Computed values

cubic NiMgGe (F-43m, #216) / DFT (r2SCAN) / crystal density 5.41 g/cm3 / energy relative to the most stable decomposition products 140 meV atom⁻¹ / cohesive energy 3.64 eV atom⁻¹ / total density of states (TDOS) at EF 0.50 per eV per atom
monoclinic C₂SbH₆Cl (P2₁/m, #11) / r²SCAN+rVV10 / crystal density 2.39 g/cm3 / energy relative to the most stable decomposition products 103 meV atom⁻¹ / cohesive energy 3.59 eV atom⁻¹
Mn2SnSeS3 (Amm2) / hybrid DFT (HSE06) / E_f -0.84 eV atom⁻¹
VOF2 (Cc) / r²SCAN+rVV10 / E_f -3.01 eV atom⁻¹
Cs6AuSbTe (Imm2) / r²SCAN+rVV10 / volume 56.1 A^3/atom
hexagonal RuCrBa₂O₆ (P6₃mc, #186) / DFT (r2SCAN) / crystal density 6.54 g/cm3 / energy relative to the most stable decomposition products -29 meV atom⁻¹ / cohesive energy 5.51 eV atom⁻¹
PrPd2As2 (I4/mmm) / DFT (r2SCAN) / volume 19.2 A^3/atom
trigonal PdNiCs₂Cl₆ (P-3m1, #164) / r²SCAN+U / volume 26.2 A^3/atom
monoclinic TaLaO₄ (C2/c, #15) / hybrid DFT (HSE06) / calculated E_gap 5.70 eV
YRu2 (Fd-3m), no spin / DFT (r2SCAN) / E_f -0.28 eV atom⁻¹
Cs2CuVTe4 (Fddd) / DFT (PBE) / crystal density 4.61 g/cm3 / energy relative to the most stable decomposition products -48 meV atom⁻¹ / cohesive energy 3.14 eV atom⁻¹
orthorhombic AlCoSc (Cmcm, #63) / DFT (PBE) / calculated E_gap 0.00 eV
triclinic MoP₂O₇ (P-1, #2) / r²SCAN+U / calculated E_gap 1.74 eV
tetragonal Mo₅Ba₂O₆N₃ (P-4m2, #115) / DFT (r2SCAN) / net magnetization 0.00 μ_B/atom
trigonal Al₂La₃ (P-3m1, #164) / DFT (r2SCAN) / volume 31.1 A^3/atom
wurtz-stannite GaCd₂AgS₄ / HSEsol / E_f -0.70 eV atom⁻¹
hexagonal NiCeAs (P6₃/mmc, #194) / DFT (r2SCAN) / largest atomic magnetic moment 0.98 Bohr magnetons / saturation magnetization 0.20 T / absolute DOS spin polarization at EF 86 % / min(E_non-FM) − EFM 4 meV per magnetic atom
NaLiMgSn (F-43m) / hybrid DFT (HSE06) / calculated minimum direct band gap 1.33 eV
RhAs (Pnma) / DFT (PBE) / volume 15.9 A^3/atom; vs experiment: volume 15.09 Å³/atom (diffraction)
hexagonal OsTiP (P-62m, #189) / DFT (PBE) / net magnetization 0.00 μ_B/atom
tetragonal HgCuPS₄ (I-4, #82) / r²SCAN+rVV10 / volume 20.1 A^3/atom
orthorhombic Pd₃K₂Te₄ (Fmmm, #69) / DFT (r2SCAN) / volume 30.6 A^3/atom
monoclinic MnLi₃F₅ (P2₁, #4) / DFT (PBE) / largest atomic magnetic moment 4.14 Bohr magnetons / saturation magnetization 0.00 T / min(E_non-FM) − EFM -38 meV per magnetic atom
cubic IrNaCs₂F₆ (Fm-3m, #225), gap: G0W0, wavelength: 589, thickness: 500 / PBE with spin-orbit coupling, by independent particles and with the shift to G0W0's gap, at 589 nm / n(589 nm) with SOC (for ħω < direct Eg) 1.57 / Δn at 589 nm (with SOC, for hν < direct Eg) 0.000